With PBEsol+DMFT, we obtain for V₂ZnN in R-3m a largest lasting moment of a d shell in the paramagnet of 0.235 μB, a largest instantaneous moment of a d shell of 1.868 μB and a mass enhancement of the quasiparticles of 1.349.
Calculations on zinc sulfide (ZnS) in R3m (+1.5% biaxial strain in the (0001) plane) with Stillinger-Weber (force field) (remark: without LO-TO splitting) yield a top optical phonon of 468 cm-1. Measurements on unstrained ZnS (F-43m) find a highest zone-centre phonon of 277.5 cm⁻¹ (16 K, Raman scattering).
With TASK, we obtain for LaScCu₂O₂Te₂ in P4mm a mean electron mass of 0.98 m_e.
With vdW-DF3-opt1, we obtain for Cu₆SnWSe₄S₄ in Imm2 a volume of 20.7 Å³/atom.